Simulation summary

Na4H3F (P4/mmm, No. 123), (1 1 0) face, 4.7 Å slab | DFT-PBE | electron affinity: 0.8 eV
InGa2AlSb4 (R3m, No. 160), (11-20) face, 4.4 Å slab | r²SCAN+rVV10 | electron affinity: 3.8 eV
BaTeO3 (P21/m), (001) surface, 13.5 Å film | DFT-r2SCAN | electron affinity: 2.3 eV
wurtzite AlAs (P63mc), (10-10) surface, 6.9 Å film | LAK | electron affinity: 3.6 eV; vs experiment: AlAs (F-43m): electron affinity = 3.5 eV (300 K)
Al5GaN6 (P31m, No. 157), (10-10) face, 14.1 Å slab | HSE06@PBE | electron affinity: 2.5 eV
wurtzite CdTe, (10-10) face, 8.1 Å slab | DFT-PBE | electron affinity: 4.0 eV; vs experiment: CdTe (F-43m): electron affinity = 4.28 eV
AlBNSb (P3m1, No. 156), (11-20) face, 6.8 Å slab | r²SCAN+rVV10 | electron affinity: 4.0 eV
SnGeO4 (Cmmm, No. 65), (1 0 0) face, 9.7 Å slab | HSE06@PBE | electron affinity: 7.0 eV
In2S2Se (C2, No. 5), (1 0 0) face, 4.9 Å slab | rVV10 | electron affinity: 5.5 eV
Ge2Si5C (I-4, No. 82), (1 0 0) face, 5.3 Å slab | DFT-PBE | electron affinity: 4.2 eV
Na2MgCl4 (Pbam, No. 55), (1 0 0) face, 13.7 Å slab | DFT-PBEsol | electron affinity: 2.8 eV
ReSSe (P-1, No. 2), nanosheet, 2 layers thick | rev-vdW-DF2 | electron affinity: 4.2 eV
HfTiO4, slab model of the (001) surface, film thickness ~7 Å, plane indexed on the ordered lattice | optB86b-vdW+U | electron affinity: 3.9 eV
Bi2Te3, nanosheet | DFT-PBE | electron affinity: 4.3 eV
AlBN2 (P3m1, No. 156), (11-20) face, 5.7 Å slab | DFT-PBEsol | electron affinity: 2.8 eV
SnGe3S2Se2 (Pm, No. 6), nanosheet, 1L nanosheet | r²SCAN+rVV10 (remark: doubtful) | electron affinity: 3.4 eV
PVC2, nanosheet | DFT-r2SCAN (remark: doubtful) | electron affinity: 6.1 eV
Ga2AlBi3 (I-4m2, No. 119), (1 0 0) face, 4.5 Å slab | DFT-PBEsol | electron affinity: 3.8 eV
AuInSeTe (R3m, No. 160), (11-20) face, 9.1 Å slab | PBEsol+D3(BJ) | electron affinity: 4.6 eV
α-quartz GeO2, (0001) face, 5.7 Å slab | PBE+D3(BJ) | electron affinity: 5.7 eV
LiCrPBr (P3m1, No. 156), (11-20) face, 7.0 Å slab | HSEsol | electron affinity: 4.4 eV
Ga2Al3Sb5 (Cm, No. 8), (11-20) face, 8.7 Å slab | DFT-r2SCAN | electron affinity: 4.0 eV
LiAlO2 (P41212, No. 92), (0 0 1) face, 14.1 Å slab | DFT-PBEsol | electron affinity: 2.5 eV
Hg3S2Te (P3m1, No. 156), (11-20) face, 8.8 Å slab | DFT-PBEsol | electron affinity: 4.5 eV